Experimentally, MgO (Fm-3m) has a volume of 9.34 Å³/atom (diffraction). We ran PET-OMAD-S (machine-learned potential) on rock salt magnesium monoxide and found that its V/N is 9 Å^3/atom. Measurements on unstrained Al (Fm-3m) find a volume of 16.41 Å³/atom (diffraction). When Al in Fm-3m (+0.8% biaxial strain in the (111) plane) is calculated with DFT (LDA), the V/N is 16 Å^3/atom. In the lab, unstrained Ir (Fm-3m) shows a volume of 14.15 Å³/atom (diffraction). We ran optB88-vdW on fcc Ir in Fm-3m (-3% biaxial strain in the (001) plane) and found that its V/N is 14 Å^3/atom. Measurements on BP (F-43m) at ambient pressure find a volume of 11.68 Å³/atom (diffraction). We ran GFN1-xTB (tight binding) on zinc-blende BP in F-43m (at 10 GPa) and found that its V/N is 11 Å^3/atom.